1. IrSn4 (Ccce): DFT-r2SCAN (remark: metallic, and in good metals electrons carry most of the heat) B/G ratio 2.03, longitudinal sound velocity v_L 3.80 km/s, shear sound velocity 2.07 km/s, mean acoustic wave velocity 2.31 km/s, characteristic Debye temperature Θ 241 K, glass limit of κ_lat 0.54 W/(m K) [measured: IrSn4 (P3121): Debye temperature = 255 K (single crystal, calorimetric, low-temperature specific heat)]
2. K2B10O14(OH)4·H2O (P-1): DFT-r2SCAN mean K Bader volume 21.2 Å^3, mean H Bader volume 1.7 Å^3, mean B Bader volume 1.4 Å^3, mean O Bader volume 16.5 Å^3
3. Co2Ni3Pd (R-3m): DFT-r2SCAN mean Co Bader volume 10.7 Å^3, mean Ni Bader volume 10.9 Å^3, mean Pd Bader volume 14.6 Å^3
4. ZrNi2Sn2 (P4/nmm): DFT-r2SCAN reflectance at a wavelength of 450 nm 53 %, reflectance at a wavelength of 550 nm 52 %, reflectance at a wavelength of 633 nm 50 %, reflectance at a wavelength of 650 nm 50 %
5. LaCoCuGa2 (P4/nmm): DFT-r2SCAN g(E_F) 0.47 per eV per atom
6. NbPd3Al2 (P4/mmm): DFT-r2SCAN V_zz at the Nb nucleus -0.93 ×10²¹ V/m², quadrupole asymmetry parameter for niobium 0.00, magnitude of C_Q(Nb) 7.17 MHz, highest zero-field quadrupole resonance frequency of the Nb nuclei 1.20 MHz, V_zz at the Al nucleus -0.07 ×10²¹ V/m², quadrupole asymmetry parameter for aluminum 0.00
7. Sr2YSnO6 (P21/c): DFT-HSE06 calculated band gap 0.1 eV
8. CsPtNpS3 (Cmcm): r2SCAN+rVV10 N(E_F) with SOC 0.38 per eV per atom
9. LaHfZn17 (R3m): DFT-r2SCAN number of 3d electrons per zinc atom in filled states 10, occupied Zn 3d band center relative to the Fermi level -7.88 eV
10. Na3As-type trirubidium antimonide, 121Sb Mössbauer spectrum: r2SCAN+rVV10 Sb isomer shift relative to InSb 0.76 mm/s, Sb quadrupole coupling constant -1.36 mm/s, V_zz at the Sb nucleus 3.09 ×10²¹ V/m², quadrupole asymmetry parameter for antimony 0.00
11. Cu2SnF8 (C2/m): r2SCAN shifted to the HSE06 gap refractive index n for 589 nm light polarised normal to (001) 1.52, b-axis refractive index at 589 nm 1.53, index of refraction for a-polarized light (589 nm) 1.55
12. Sb3SeBr4Cl3 (P3m1): r2SCAN+rVV10 number of 5s electrons per antimony atom in filled states 2.0, mean energy of the filled antimony 5s states measured from the valence band edge -7.63 eV, number of 5p electrons per antimony atom in filled states 2.1, number of 4p electrons per selenium atom in filled states 4.4, mean energy of the filled selenium 4p states measured from the valence band edge -2.19 eV, number of 4p electrons per bromine atom in filled states 5.3
13. Zr6PdSn2 (P-62m): DFT-r2SCAN real part ε_1 of the complex permittivity for 633 nm light -0.35, imaginary part of the relative permittivity at 633 nm 19
14. BaMg3Pt2 (C2/m): DFT-r2SCAN mean Ba Bader volume 28.6 Å^3, mean Mg Bader volume 7.7 Å^3, mean Pt Bader volume 44.0 Å^3
15. PbSO3 (Pnma): DFT-r2SCAN number of 6s electrons per lead atom in filled states 1.9, mean energy of the filled lead 6s states measured from the valence band edge -5.67 eV, number of 6p electrons per lead atom in filled states 0.9, mean energy of the filled lead 6p states measured from the valence band edge -3.82 eV, number of 3p electrons per sulfur atom in filled states 2.1, mean energy of the filled sulfur 3p states measured from the valence band edge -5.44 eV
16. Sc8Ru2Sn (Imm2): DFT-r2SCAN reflectance at a wavelength of 450 nm 50 %, reflectance at a wavelength of 550 nm 49 %, reflectance at a wavelength of 633 nm 49 %, reflectance at a wavelength of 650 nm 49 %
17. PbCdS2 (R-3m): DFT-r2SCAN effective hole mass parallel to the ab plane 1.0 m₀, hole effective mass along the c axis 0.30 m₀
18. KFeAs2O7 (P-1): r2SCAN+U effective density of states at the valence band edge at 300 K 9.7e+20 cm⁻³, VB1–VB2 splitting in the spin channel of the VBM 0.00 eV, energy separation between the spin-up and spin-down valence-band maxima 0.03 eV
19. Y2MgAu3 (P-3m1): DFT-r2SCAN real part ε_1 of the complex permittivity for 633 nm light -7.3, imaginary part of the relative permittivity at 633 nm 7.0
20. MgGa12Al7 (R-3): DFT-r2SCAN gallium 4s density of states at the Fermi energy per eV per gallium atom 0.10, gallium 4p density of states at the Fermi energy per eV per gallium atom 0.27, aluminum 3p density of states at the Fermi energy per eV per aluminum atom 0.22
21. PuOF2 (C2/c): r2SCAN+U average Bader charge of Pu 2.65 e, average Bader charge of O -1.19 e, average Bader charge of F -0.73 e
22. Mg2Hg2RuO6 (C2/m): DFT-r2SCAN nearest-neighbour Ru–O distance 1.91 Å, nearest-neighbour Hg–O distance 2.00 Å, nearest-neighbour Mg–O distance 2.06 Å
23. Ca6RhPd5 (Cmmm): DFT-r2SCAN (ρλ)_max (worst transport axis) 25.1 ×10⁻¹⁶ Ω m²
24. BaAuAl2 (R-3m): DFT-r2SCAN mean Ba Bader volume 31.3 Å^3, mean Au Bader volume 40.2 Å^3, mean Al Bader volume 16.5 Å^3